Within HSE06, the (100) surface plane of TaRuRhGa (space group I-4m2) (6.2 Å film) is found to have an average DOS within approximately ±0.2 eV of the Fermi level of 0.645 states/eV per atom. AuCu2Mg (space group F222) was studied in r2SCAN+SOC, where its average DOS within approximately ±0.4 eV of the Fermi level equals 0.291 states/eV per atom. The (010) surface plane of brookite (TiO2) (4.6 Å film) was studied in r2SCAN, where its surface energy per unit area equals 0.94 J/m^2. In experiments on TiO2 (brookite, Pbca), the mean surface energy is 1 J/m² (calorimetry). Within HSE12s, Ca2CoTeO6 (space group P21/c) is found to have a computed maximum bandgap in the neighbourhood of the Fermi energy of 4.274 eV, a computed HOMO-LUMO gap of 4.274 eV and a largest single-site spin moment (m_max) of 2.755 μ_B. When Ca2CoTeO6 (P21/c) is measured, the ordered moment is 2.37 μB (for Co, 2.2 K, neutron powder diffraction). Within HSE12, the (100) surface plane of TaCo4Al3 (space group I4/mmm) (6.1 Å film) is found to have an average DOS within approximately ±0.2 eV of the Fermi level of 0.259 states/eV per atom, a spin polarization P close to the Fermi level of 26.81 % and a largest single-site spin moment (m_max) of 1.682 μ_B. Ca2RhPt3 (space group R-3m) was studied in HSE06, where its average DOS within approximately ±0.4 eV of the Fermi level equals 0.396 states/eV per atom. A Zn-on-Al substitution in TiNi2Al (space group P6_3/mmc) (1 in 8) was studied in HSE06, where its average DOS within approximately ±0.4 eV of the Fermi level equals 0.509 states/eV per atom. Within r2SCAN, the (100) surface plane of InSbSe3 (space group Pnma) (5.0 Å film) is found to have an EA of 4.71 eV. Within PBEsol, CsNaCuP (space group P2_1/m) is found to have an a-axis length of 6.355 angstrom, a cell parameter along the b axis of 5.254 angstrom, a cell length c of 6.689 angstrom, a density ρ of 3.773 g/cm³, an average nearest-neighbour interatomic distance of 2.728 angstrom and a lattice parameter β (conventional cell) of 99.25 degrees. ScAg2Zn (space group Cmcm) was studied in PET-OMat-S (machine-learned potential), where its volume per atom equals 18.3 Å3/atom. Within mTASK, Zn3Al3AsP2S3 (space group Cm) (remark: doubtful) is found to have an electron effective mass m* of 0.36 mₑ. Li2MnTeO6 (space group C2) was studied in PBEsol, where its frequency of the lowest Γ-point optical mode (negative values denote imaginary frequencies) equals -52.67 cm-1. Within r2SCAN, a neutral As vacancy defect (site 3 of 4) in In5Ga3As4Sb4 (space group P1) (32-atom cell) is found to have a mean radial displacement of the defect's first coordination shell (positive outward) of -0.268 angstrom and a displacement d_max of the most displaced host atom of 0.731 angstrom. Within r2SCAN+SOC, a Ga-on-In substitution (site 1 of 2) in In2Al4N5As (space group P3m1) (1 in 6) is found to have a substitution energy of -1.33 eV. Cr substituting for Ir in CaIrO3 (space group P6322) (1 in 6) was studied in r2SCAN+rVV10, where its average DOS within approximately ±0.4 eV of the Fermi level equals 0.322 states/eV per atom, its spin polarization P close to the Fermi level equals -50.90 %, its total spin magnetic moment of the cell equals 0.976 μ_B and its largest single-site spin moment (m_max) equals 1.854 μ_B. The (100) surface plane of RuSeTe (space group P2_1/c) (12.3 Å film) was studied in MGGAC, where its ionization potential (IP) equals 5.09 eV. Within HSE06, a Mo-on-Ti substitution in NiTi (space group Pnma) (1 in 16) (remark: doubtful: it includes the strain energy of another functional's geometry) is found to have a substitution energy of 1.54 eV. ordered ZrS1.5Se0.5 (space group Pmn2_1) was studied in rVV10 (remark: without LO-TO splitting), where its top zone-centre optical mode equals 320 cm-1. Mn3Ge (space group Pm-3m) was studied in LDA, where its average DOS within approximately ±0.4 eV of the Fermi level equals 1.233 states/eV per atom, its spin polarization P close to the Fermi level equals 50.41 % and its largest single-site spin moment (m_max) equals 1.569 μ_B. In the lab, Mn3Ge (P63/mmc) shows an ordered moment of 2.5 μB (for Mn, roughly, at 100 K, by neutron diffraction, on a powder). Within BEEF-vdW, SrZn2F6 (space group P-31m) is found to have an isotropic shear modulus μ (Hill approximation) of 25.32 GPa, an E_VRH of 67.22 GPa, an elastic modulus C11 of 105.1 GPa, an elastic modulus C12 of 54.50 GPa, an elastic modulus C13 of 49.30 GPa and an elastic modulus C33 of 77.54 GPa. A Si-on-Ga substitution in beta-GaS (1 in 16) was studied in PET-OMat-S+D3(BJ) (machine-learned potential), where its substitution energy equals 0.90 eV. Sb substituting for C in Sc4C3 (space group I-43d) (1 in 12) was studied in HSE06, where its computed maximum bandgap in the neighbourhood of the Fermi energy equals 0.756 eV and its computed HOMO-LUMO gap equals 0.000 eV. Within MACE-MPA-0 (machine-learned potential), KGeO6I (space group P312) (remark: without LO-TO splitting) is found to have a top zone-centre optical mode of 656 cm-1. The (110) surface plane of BaSr4Ca (space group P4/mmm) (6.7 Å film) was studied in r2SCAN (remark: doubtful: the cells may differ in a second way, such as a distortion that only some of them made, so their differences needn't come from the stated change), where its average nearest-neighbour interatomic distance equals 4.039 angstrom, its vertical distance between the film's topmost and bottommost nuclei equals 4.430 angstrom and its separation of the closest pair of atoms equals 3.941 angstrom. Within PBEsol, MnPt3Sb8 (space group R-3) (remark: not the ground state) is found to have an average DOS within approximately ±0.4 eV of the Fermi level of 0.382 states/eV per atom, a spin polarization P close to the Fermi level of -37.31 %, an isotropic shear modulus μ (Hill approximation) of 48.95 GPa, an E_VRH of 126.4 GPa, an elastic modulus C11 of 162.1 GPa and an elastic modulus C12 of 64.37 GPa. Within r2SCAN, an I-on-S substitution (site 1 of 2) in a sheet of Pt3TeS4Se (1 in 16) is found to have a substitution energy of 0.83 eV. A Mo-on-Ta substitution (site 2 of 2) in TaIr (space group Pmma) (1 in 12) was studied in HISS, where its average DOS within approximately ±0.4 eV of the Fermi level equals 0.543 states/eV per atom. Al4HfZr2C6 (space group R-3m) was studied in PBEsol (remark: without LO-TO splitting), where its top zone-centre optical mode equals 781 cm-1. Within r2SCAN, Mo5CrC6 (space group Imm2) is found to have an average DOS within approximately ±0.4 eV of the Fermi level of 0.244 states/eV per atom. Within LDA, a Co-on-Ru substitution (next to 4 Mo, 4 Ni and 4 Ru) in MoRu4Ni3 (space group Pmm2) (1 in 16) is found to have an average DOS within approximately ±0.4 eV of the Fermi level of 1.210 states/eV per atom. Within HSE06, a neutral Sb vacancy defect (next to 6 Hf) in Hf3ZrSb2As2 (space group P3m1) (32-atom cell, from the pure elements) (remark: doubtful: it includes the strain energy of another functional's geometry) is found to have an energy of formation of 3.98 eV. An Au-on-Cu substitution in Ni2CuAl3 (space group P4/mmm) (1 in 4) was studied in r2SCAN, where its a-axis length equals 2.897 angstrom, its cell length c equals 8.850 angstrom, its mean distance between the dopant and its 14 nearest neighbours equals 2.767 angstrom and its relative change in volume per atom equals 2.352 %.